Computed values

With r²SCAN, we obtain for HfSi4TiZr2 in Pm a DOS near EF (about ±0.4 eV) of 0.312 states/eV per atom.
With GGA-PBEsol, we obtain for HfMoN2 (11-20) in P-6m2 (8.9 Å thick) a work function φ of 3.97 eV.
Calculations on SSb4Se2Te3 in Cm with r²SCAN+rVV10 (remark: doubtful: it includes the strain energy of another functional's geometry) yield a ΔEf of -0.18 eV per atom.
Calculations on CuPt-ordered In0.5Al0.5P (11-20) in R3m (4.0 Å thick) with WC yield an electron affinity of 3.93 eV.
Calculations on an isolated sheet of BiSbSeTe2 in R3m (3 ML) with HSE06@PBE (remark: doubtful) yield an ionization energy of 4.82 eV.
Calculations on BaSrZrTiO6 in F-43m with LDA yield a mh* (harmonic average over directions) of 1.160 m_0.
With HSE06@PBE, we obtain for ordered In0.5Ga0.5N (11-20) in P3m1 (8.3 Å thick) an ionization energy of 6.07 eV.
With GGA-PBE, we obtain for a Pd substitutional on Ni (Pd(Ni)) (6-fold site) in C15b Ni5Zr (20% Pd doping) (remark: doubtful) a DOS near EF (about ±0.4 eV) of 1.113 states/eV per atom and an electron spin polarization in an energy window around EF of -22.41 %.
With LDA, we obtain for Mn3Sn (0001) in P63/mmc (8.6 Å thick) a total magnetic moment per atom of 1.67 μB per atom.
With vdW-DF-cx, we obtain for an isolated sheet of BiSbSe4Sn in R3m (1L) (remark: doubtful: it includes the strain energy of another functional's geometry) a ΔEf of -0.37 eV per atom.
Calculations on SSeW in P-1 with GGA-PBEsol yield a computed width of the largest electronic gap close to EF of 0.818 eV and a computed gap between the highest occupied and lowest unoccupied levels of 0.818 eV. Measurements on SSeW (P3m1) find an optical gap of 1.84 eV (film, 1 layer, photoluminescence band centre).
With GGA-PBEsol, we obtain for the (010) surface of Al4P2AsSb in Cm (10.1 Å film) an ionization energy of 5.25 eV.
Calculations on an isolated sheet of r-BN in R3m (2 ML) with rev-vdW-DF2 (remark: doubtful) yield a CBM effective mass of 0.95 m_0.
With GGA-PBE, we obtain for LuScGa2O6 in P-3m1 a mh* (harmonic average over directions) of 1.189 m_0.
With rev-vdW-DF2, we obtain for a neutral vacancy on the W sublattice (V(W)) in MoSSe3W in P3m1 (24-atom host supercell, chemical potentials taken from the elemental phases) a defect formation enthalpy ΔHf of 4.59 eV.
With LDA, we obtain for a P substitutional on C (P(C)) (next to 2 Hf and 4 Ta) in C2HfTa in P4/mmm (1 in every 16 substituted) a ΔE_sub of 1.32 eV.
With GGA-PBE, we obtain for ReSi4Ta in C2/m a DOS near EF (about ±0.2 eV) of 0.203 states/eV per atom.
With WC, we obtain for NaCl-type LuN (001) (7.1 Å thick) (remark: doubtful: the gap is so narrow that the bands may be crossed or inverted) a computed band gap of 0.05 eV. In experiments on bulk LuN (rock-salt, Fm-3m), the band gap is 1.55 eV.
Calculations on a sheet of AgCdSb3 in I4mm (2 layers) with rVV10 yield a DOS near EF (about ±0.2 eV) of 0.474 states/eV per atom.
With GGA-PBE, we obtain for As2K2Pd (100) in Cmcm (9.9 Å thick) a surface energy of 0.35 J m-2.
Calculations on CoCu2 in C2/m with MEAM (force field) yield a lowest optical phonon frequency at Γ (imaginary shown as negative) of 104.8 cm^-1.
With HSE03, we obtain for Pb3S2Se (10-10) in P-3m1 (3.7 Å thick) a computed direct band gap of 1.168 eV.
With LDA (VWN), we obtain for Mo in Im-3m a DOS near EF (about ±0.2 eV) of 0.642 states/eV per atom and a ⟨vF⟩ of 7.802 10⁵ m/s.
Calculations on S substituting for Cl in a sheet of V2Cl3Br3 (8.33% S) with r²SCAN yield a net μ_spin per cell of 15 Bohr magnetons and a largest single-site spin moment (m_max) of 1.756 Bohr magnetons.
With PET-MAD-S 1.6 (machine-learned potential), we obtain for the (11-20) surface of CdZnSe2 in P3m1 (8.2 Å film) a surface energy of 0.30 J m-2.
With RPBE, we obtain for an In substitutional on Si (In(Si)) (next to 1 Co and 3 Ni) in Co2NiSi6 in P-3m1 (16.7% In doping) a DOS near EF (about ±0.4 eV) of 0.345 states/eV per atom.
Calculations on a (001) film of Ag2CuAl2 (about 9 Å thick ({110} on the underlying tetragonal axes), with Au for the outermost Ag) with optB88-vdW yield a work function φ of 4.56 eV.
Calculations on Al2As4Ga3P in Cm with GFN1-xTB (tight binding) yield a bulk modulus of 62 GPa.
Calculations on a Zr substitutional on Hf (Zr(Hf)) in Hf2Pd in I4/mmm (25% Zr doping) with PW91 yield a DOS near EF (about ±0.4 eV) of 0.692 states/eV per atom.
Calculations on Bi2F8InTl in Cm with SevenNet-0 (machine-learned potential) yield a maximum zone-centre vibrational frequency of the computational cell of 432.6 cm^-1 and a mixing energy relative to TlBiF4 and InBiF4 in the P21 structure of -3.839 meV per atom.
With PBE+D3, we obtain for a neutral Li vacancy in Li3BaGaTe4 in P-43m (36-atom cell, from the pure elements) (remark: doubtful: it includes the strain energy of another functional's geometry) a defect formation enthalpy ΔHf of 0.67 eV.
Calculations on monoclinic ClKO3 (010) in P21/m (11.2 Å thick) with r²SCAN yield an electron affinity of 1.26 eV.